First-principles data

| Formula | Space group | Case | Functional | Remark | Result | observed |
|---|---|---|---|---|---|---|
| CsRbHfCl6 | F-43m | - | PBEsol | doubtful | orientationally averaged effective hole mass (harmonic average) 1.732 m₀ | - |
| Al2GaAs3 | R3 | - | HSE06 | - | density ρ 4.202 g/cm³; ⟨d_NN⟩ 2.458 angstrom; lattice constant a 6.944 angstrom; lattice parameter c 19.78 angstrom; mean nearest-neighbour (NN) distance of arsenic for a coordination number of 4 2.461 angstrom | - |
| Mg2BiAsO6 | Cmcm | - | PBEsol | - | heat of formation -1.9 eV per atom | - |
| HHgCl3 | P-1 | - | PET-MAD-S 1.6+D3(BJ) (machine-learned potential) | - | heat of formation -0.7 eV per atom | - |
| Ti2NbAl2 | Amm2 | - | PBEsol | - | density of states within about 0.2 eV of the Fermi energy 0.852 states/eV per atom; directionally averaged bare plasma frequency 2.944 eV; direction-averaged resistivity scaling figure of merit (ρ_0λ) 15.87 10⁻¹⁶ Ω m² | - |
| InAl3Sb2P2 | P3m1 | - | PET-OMat-S (machine-learned potential) | - | wavenumber of the lowest-lying optical phonon at the Brillouin zone centre (negative if imaginary) 37.15 cm⁻¹ | - |
| FeCo2InGa3 | C2/m | - | SevenNet-l3i5 (machine-learned potential) | - | G_H 47.17 GPa; VRH Young's modulus 125.2 GPa; ω_max(Γ) of the simulation cell 295.8 cm⁻¹; energy of mixing ΔE_mix (reference states: FeCo2In4 and FeCo2Ga4, both in space group I4/mmm) 37.34 meV/atom; VRH Poisson's ratio 0.327; v_L (polycrystal) 4.731 km s⁻¹ | - |
| LaYGa2Si2 | P-3m1 | - | BLYP | - | theoretical energy gap 0.0 eV | - |
| Ta2CrMn | P4/mmm | - | BEEF-vdW | - | average volume per atom 15 Å^3/atom | - |
| ScInGaN3 | P3m1 | at a pressure of 6 GPa | WC | - | average volume per atom 11 Å^3/atom | - |
| Ni6Zn2N | Fm-3m | - | HISS | - | theoretical energy gap 0.0 eV | - |
| Mg2Cd2ZnSe5 | I-4m2 | - | PET-MAD-S 1.6 (machine-learned potential) | - | wavenumber of the lowest-lying optical phonon at the Brillouin zone centre (negative if imaginary) 38.33 cm⁻¹; κ_l,avg (300 K) 5.808 W/(m·K); κ_L perpendicular to c at 300 K 6.842 W/(m·K); isotopically pure lattice thermal conductivity κ_pure at 300 K, averaged over x, y and z 6.009 W/(m·K) | - |
| Cd3ZnS3Te | Pm | +0.5% biaxial strain in the (010) plane | r2SCAN | - | average volume per atom 26 Å^3/atom | - |
| NbGa | Cmcm | - | MACE-MPA-0 (machine-learned potential) | - | heat of formation -0.3 eV per atom | - |
| Mg4YSc3Ir2 | Amm2 | -2.25% biaxial strain parallel to (010) | r2SCAN | without LO-TO splitting | highest phonon wavenumber at q = 0 (without LO–TO splitting) 272 cm⁻¹ | - |
| Cs2LiAlCl6 | Fm-3m | +2.25% biaxial strain in the (111) plane | vdW-DF-cx | - | wavenumber of the lowest-lying optical phonon at the Brillouin zone centre (negative if imaginary) 58.48 cm⁻¹ | - |
| AgCuAl4 | R-3m | cell parameters taken from RuCuAl4 | PBEsol | - | ab-plane electron-phonon resistivity at 300 K 5.180 uOhm cm; ρ_c (phonon-limited, 300 K) 5.638 uOhm cm; electron-phonon interaction constant lambda 0.292; average distance an electron travels between collisions at 300 K 19.49 nm | - |
| FrAgCu2Se2 | C2/m | +2% biaxial strain in the (010) plane | r2SCAN+D3(BJ) | - | static dielectric constant κ 7 | - |
| InGa2Bi3 | I-4m2 | cell parameters taken from InGa2Sb3 | HSE06 | - | density of states within about 0.2 eV of the Fermi energy 0.016 states/eV per atom | - |
| CdZn5O6 | P31m | - | DD-RSH-CAM | - | theoretical E_g (direct) 3.373 eV | - |
| VTaNb | I4mm | - | r2SCAN-L | - | average volume per atom 17 Å^3/atom | - |
| BeAg2GeS4 | I-42m | - | LDA | - | orientationally averaged effective hole mass (harmonic average) 0.300 m₀; G_H 28.33 GPa; VRH Young's modulus 76.22 GPa; elastic tensor component C11 95.44 GPa; elastic tensor component C12 67.84 GPa | - |
| CuZrSn | P63mc | - | SCAN | doubtful: it includes the strain energy of another functional's geometry | heat of formation -0.5 eV per atom | - |
| Mg8Sn3Ge | Pm-3m | - | PET-OMAD-S (machine-learned potential) | - | heat of formation -0.2 eV per atom | - |
| AgHfVO5 | C2/c | - | LDA | - | theoretical energy gap 1.9 eV | - |
| CaLa2Co2 | P2/m | - | PBEsol | - | density of states within about 0.4 eV of the Fermi energy 1.219 states/eV per atom; ω_max(Γ) of the simulation cell 177.1 cm⁻¹ | - |
| PbCaS2 | R-3m | - | PBEsol | - | static dielectric constant κ 27 | - |
| Ta2SiC | P63/mmc | - | PBEsol | - | density of states within about 0.2 eV of the Fermi energy 0.326 states/eV per atom; G_H 123.2 GPa; VRH Young's modulus 315.1 GPa; elastic tensor component C11 339.6 GPa; elastic tensor component C12 153.4 GPa; elastic tensor component C13 200.9 GPa | - |
| LiCd2GaS4 | I-42m | biaxially strained by +3% in the (001) plane, cell otherwise fixed | PET-OMat-S (machine-learned potential) | - | strain energy per atom 12.05 meV/atom; ⟨σ_∥⟩ (tension positive) 2.584 GPa | - |
| HgCdSTe | R3m | cell parameters taken from HgZnSTe | HSE06 | - | theoretical energy gap 0.0 eV | - |
| KTaO3 | Pm-3m | started as P4mm | PBEsol | - | theoretical E_g (direct) 2.705 eV | smallest direct gap 4.35 eV (single crystal, spectroscopic ellipsometry) |
| Sn2TeSe6 | P-31m | - | PET-OMat-S+D3(BJ) (machine-learned potential) | - | heat of formation -0.3 eV per atom | - |